Calculated properties

We ran r2SCAN on hexagonal Co₂Th (P6/mmm) (remark: doubtful: the average over energy may be far from the value at the Fermi level itself, and can even change the other way) and found that its density of states within about 0.2 eV of the Fermi level is 1.242 states/eV per atom.

When GeZrN2 (P4/mmm) is calculated with PW91, the density of states within about 0.2 eV of the Fermi level is 0.389 states/eV per atom and the mean Fermi velocity is 6.910 10⁵ m/s.

Measurements on PdTe2 (P-3m1) find a plasma energy of 4.5 eV (in the basal plane, 10 K, infrared reflectivity). When CdI2-type palladium ditelluride is calculated with PBEsol, the density of states within about 0.2 eV of the Fermi level is 0.479 states/eV per atom, the mean Fermi velocity is 6.689 10⁵ m/s, the Drude plasma energy (mean over directions) is 5.706 eV, the Drude plasma energy (along c) is 5.377 eV, the resistivity times mean free path, ρλ (mean over directions) is 12.90 10⁻¹⁶ Ω m² and the resistivity times mean free path, ρλ (in the basal plane) is 12.59 10⁻¹⁶ Ω m².

When tetragonal CaIPSr (P4/mmm) is calculated with WC, the density of states within about 0.2 eV of the Fermi level is 0.124 states/eV per atom, the shear modulus (Hill average) is 24.15 GPa, the Young's modulus (Hill average) is 60.46 GPa, the elastic constant C11 is 63.27 GPa, the elastic constant C12 is 35.46 GPa and the elastic constant C13 is 10.85 GPa.

We ran r2SCAN+D4 on rhombohedral AlGaNSb (R3m) (2 GPa) (remark: doubtful: the k-mesh, or the interpolation on it, may be too coarse) and found that its density of states within about 0.2 eV of the Fermi level is 0.223 states/eV per atom and its mean Fermi velocity is 9.672 10⁵ m/s.

When orthorhombic CSi₄ (Imma) is calculated with PW91, the density of states within about 0.2 eV of the Fermi level is 0.133 states/eV per atom.

When 3R-niobium(IV) sulfide (+2.25% [0001]/[112̄0] shear strain) is calculated with revPBE, the density of states within about 0.2 eV of the Fermi level is 0.861 states/eV per atom and the mean Fermi velocity is 2.486 10⁵ m/s.

We ran r2SCAN on a nanosheet of NbS₄W and found that its density of states within about 0.2 eV of the Fermi level is 0.404 states/eV per atom.

When trigonal C₂GaNb (P3̄m1) (with the lattice vectors of NbSiC₂) is calculated with PBEsol, the density of states within about 0.2 eV of the Fermi level is 0.197 states/eV per atom.

When tetragonal InPPt₅ (P4/mmm) is calculated with SCAN, the density of states within about 0.2 eV of the Fermi level is 0.201 states/eV per atom.

When trigonal NbSe₃TeW (P3m1) is calculated with r2SCAN+rVV10, the density of states within about 0.2 eV of the Fermi level is 0.608 states/eV per atom.

When tetragonal niobium monohydride (I4/mmm) ((001) in-plane biaxial strain of +1.5%) is calculated with rSCAN, the density of states within about 0.2 eV of the Fermi level is 0.360 states/eV per atom and the mean Fermi velocity is 6.189 10⁵ m/s.

We ran PBEsol on hexagonal FeGaIn₂Te₆ (P6̄m2) and found that its density of states within about 0.2 eV of the Fermi level is 0.613 states/eV per atom, its spin polarisation near the Fermi level is -23.91 % and its largest spin moment on one atom is 2.175 μB.

When hexagonal AuGaSeTe (P6̄m2) is calculated with PBE+D3(BJ), the density of states within about 0.2 eV of the Fermi level is 0.395 states/eV per atom.

When orthorhombic ordered Hf₀.₄Zr₀.₂Ti₀.₄N (Imm2) ((001) in-plane biaxial strain of +3%) is calculated with revTPSS, the density of states within about 0.2 eV of the Fermi level is 0.376 states/eV per atom.

We ran SCAN on cubic Pb₃Sr (Pm3̄m) (under biaxial strain of +3% in the (111) plane, other dimensions fixed) and found that its density of states within about 0.2 eV of the Fermi level is 0.361 states/eV per atom, its energy relative to the unstrained cell is 15.24 meV/atom and its mean in-plane stress, positive in tension is 2.424 GPa.

When rhombohedral CNNb₂ (R3̄m) (+0.8% axial strain in the [0001] direction) is calculated with PBE, the density of states within about 0.2 eV of the Fermi level is 0.312 states/eV per atom, the mean Fermi velocity is 7.211 10⁵ m/s, the energy relative to the unstrained cell is 0.904 meV/atom and the uniaxial stress, positive in tension is 3.150 GPa.

We ran revTPSS on rhombohedral GeSb₂Se₂Te₂ (R3̄m) (4 GPa) and found that its density of states within about 0.2 eV of the Fermi level is 0.440 states/eV per atom.

We ran AM05 on orthorhombic CSi₇ (Amm2) (-1% axial strain in the [010] direction) and found that its density of states within about 0.2 eV of the Fermi level is 0.102 states/eV per atom.

When rhombohedral ordered Sn₀.₂Ge₀.₂Si₀.₆ (R3m) ((0001) in-plane biaxial strain of +1%) is calculated with PBE, the density of states within about 0.2 eV of the Fermi level is 0.035 states/eV per atom, the energy relative to the unstrained cell is 2.249 meV/atom and the mean in-plane stress, positive in tension is 1.490 GPa.

We ran MS2 on MoRhCo2 (P3m1) and found that its density of states within about 0.2 eV of the Fermi level is 0.866 states/eV per atom, its mean Fermi velocity is 3.308 10⁵ m/s, its spin polarisation near the Fermi level is -36.97 % and its largest spin moment on one atom is 1.885 μB.

We ran r2SCAN on NiWMo2 (Cmm2) (-0.8% uniaxial strain along [100]) and found that its density of states within about 0.2 eV of the Fermi level is 0.724 states/eV per atom and its mean Fermi velocity is 4.808 10⁵ m/s.

When A15 trivanadium silicide (Pm3̄n) ((001) in-plane biaxial strain of +3%) is calculated with r2SCAN+rVV10, the density of states within about 0.2 eV of the Fermi level is 1.121 states/eV per atom.

When Mn2SbBr (R3m) (on the lattice of Mn2AsBr) is calculated with LDA, the density of states within about 0.2 eV of the Fermi level is 0.567 states/eV per atom, the mean Fermi velocity is 2.548 10⁵ m/s, the spin polarisation near the Fermi level is 37.15 % and the largest spin moment on one atom is 3.253 μB.